First-principles data

* Cu$_2$HgTiSe$_2$Te$_2$ (C2, no. 5): MACE-MPA-0 (machine-learned potential) formation energy -0.37 eV per atom
* S (C2/c, no. 15), +3% shear, axes [010] and [001]: HSE06+D3 theoretical band gap 2.93 eV; vs experiment: unstrained S (Fddd): band gap 2.5 eV
* TaFe2 (Fd-3m): PBEsol volume 12.6 Å³ per atom
* Sr2SiO4 (I4/mmm): PBEsol elastic constant C13 88.71 GPa, elastic constant C33 253.7 GPa, elastic constant C44 74.48 GPa, Poisson's ratio (Hill average) 0.248, longitudinal speed of sound in a polycrystal 6.896 km/s, transverse speed of sound in a polycrystal 3.992 km/s
* PtAg3Au3In5 (P3m1): LDA density of states within about 0.4 eV of the Fermi level 0.404 states/eV per atom
* Ge$_2$Si (I4/mmm, no. 139), relaxed from the MoSi$_2$ structure type: AM05 formation energy 0.32 eV per atom
* YBiO$_2$Se (Cmcm, no. 63), +1.2% isotropic strain within the (100) plane: HSE06 theoretical smallest direct gap 2.708 eV, hole mass (harmonic mean over directions) 0.563 m_e, energy relative to the unstrained cell 2.628 meV/atom, mean in-plane stress, positive in tension 1.939 GPa
* BeZnGe$_2$N$_4$ (Ama2, no. 40): MGGAC theoretical band gap 2.50 eV
* SrPtIn (Pnma, no. 62): vdW-DF-cx density of states within about 0.4 eV of the Fermi level 0.511 states/eV per atom
* double perovskite Ba2ScTaO6 (Fm-3m): DD-r2SCANH theoretical smallest direct gap 5.335 eV; vs experiment: band gap 4.66 eV (powder, diffuse reflectance)
* V$_4$FeS$_4$ (I4/m, no. 87): r²SCAN density of states within about 0.2 eV of the Fermi level 0.584 states/eV per atom, spin polarisation near the Fermi level 4.47 %, largest spin moment on one atom 2.463 μB
* anorpiment (As$_2$S$_3$), at p = 0.5 GPa: r2SCAN+D3(BJ) theoretical smallest direct gap 2.237 eV; vs experiment: As2S3 (phase not stated) at ambient pressure: smallest direct gap 2.9 eV (single crystal, 10 K, strong direct-transition edge, optical absorption)